Simulation summary

At the LDA level, UAsS (P4/nmm) shows a net spin moment of 0.71 Bohr magnetons per atom. Experimentally, it has a saturation moment per atom of 0.39 μB (4.2 K, spontaneous moment from easy-axis magnetisation).
According to TASK, ReWTe4 (No. 164) (m/n superlattice, m = 2, n = 2) has a net spin moment of 0.16 Bohr magnetons per atom.
According to PBEsol, Sc2Os3Co (R-3m) has a net spin moment of 0.06 Bohr magnetons per atom.
At the PBEsol level, UOTe (No. 129) shows a net spin moment of 0.66 Bohr magnetons per atom.
At the EV93 level, LaYCo2Bi4 (No. 129) (m/n superlattice, m = 2, n = 2) shows a net spin moment of 0.23 Bohr magnetons per atom.
According to r2SCAN, AgNi (Cmmm) has a net spin moment of 0.30 Bohr magnetons per atom.
According to LDA, MnPd4Cu3 (No. 123) has a net spin moment of 0.54 Bohr magnetons per atom.
According to vdW-DF2, CuCo2Sn (No. 123) has a net spin moment of 0.38 Bohr magnetons per atom.
According to r2SCAN, Sc4Mn2Fe2Si3Ge (No. 6) (m/n superlattice, m = 2, n = 2) has a net spin moment of 0.97 Bohr magnetons per atom.
At the HSEsol level, MnFeNi4Ga2 (No. 123) shows a net spin moment of 1.13 Bohr magnetons per atom.
According to PBEsol, CaMnAsH (No. 129) has a net spin moment of 0.41 Bohr magnetons per atom.
At the r2SCAN+SOC level, Y2FeAu (No. 123) (remark: doubtful) shows a net spin moment of 0.34 Bohr magnetons per atom.
According to HSE06, Sr2MnZnO2SeS (No. 156) (m/n superlattice, m = 1, n = 1) has a net spin moment of 0.62 Bohr magnetons per atom.
At the PBEsol level, inverse Heusler Mn2CoGe (F-43m) (remark: doubtful) shows a net spin moment of 0.75 Bohr magnetons per atom. When Mn2CoGe (F-43m) is measured, the saturation moment per atom is 0.7475 μB (polycrystal, 5 K, SQUID).
According to PBEsol, Zr2Sc2Co3Ga (No. 99) (m/n superlattice, m = 2, n = 2) has a net spin moment of 0.21 Bohr magnetons per atom.
According to PBEsol, CrFeCoRu (Pmm2) (4 + 4 superlattice) (remark: doubtful) has a net spin moment of 0.08 Bohr magnetons per atom.
According to PBEsol, Co4Ag2AlSn (No. 123) (m/n superlattice, m = 1, n = 1) has a net spin moment of 0.48 Bohr magnetons per atom.
According to PBEsol+SOC, FeCoZnSi (No. 51) (m/n superlattice, m = 2, n = 2) has a net spin moment of 0.10 Bohr magnetons per atom.
According to r2SCAN, Fe6AlGa (No. 47) (m/n superlattice, m = 3, n = 3) has a net spin moment of 1.78 Bohr magnetons per atom.
According to r2SCAN, WPt2Co (No. 63) has a net spin moment of 0.38 Bohr magnetons per atom.
At the PBEsol level, MnPdAl2 (No. 123) shows a net spin moment of 0.50 Bohr magnetons per atom.
At the HSE06 level, HoCsS2 (No. 166) (remark: not the ground state) shows a net spin moment of 1.00 Bohr magnetons per atom.
At the WC level, CeSeCl (No. 129) shows a net spin moment of 0.32 Bohr magnetons per atom.
At the vdW-DF-cx level, MnAg4ZnAl2 (No. 123) shows a net spin moment of 0.45 Bohr magnetons per atom.
According to HSE06, Ag2AlFeCl6I2 (No. 1) (m/n superlattice, m = 2, n = 2) has a net spin moment of 0.42 Bohr magnetons per atom.
According to MS-PBEl, Co3Ga (No. 139) has a net spin moment of 1.08 Bohr magnetons per atom.
At the PBEsol level, CrHfCN (No. 119) (m/n superlattice, m = 1, n = 1) shows a net spin moment of 0.54 Bohr magnetons per atom.
According to HSE06, CoSi (No. 59) has a net spin moment of 0.36 Bohr magnetons per atom.
According to LDA, Fe2CoNi4W (P4/mmm) (2 + 2 superlattice) has a net spin moment of 0.69 Bohr magnetons per atom.
At the LDA level, TiAu2 (No. 139) shows a net spin moment of 0.00 Bohr magnetons per atom.
At the r2SCAN+SOC level, TaNbFe4Pt2 (No. 123) (m/n superlattice, m = 1, n = 1) shows a net spin moment of 0.73 Bohr magnetons per atom.
At the BEEF-vdW level, Zr2CuRh (No. 65) (m/n superlattice, m = 2, n = 2) (remark: doubtful) shows a net spin moment of 0.04 Bohr magnetons per atom.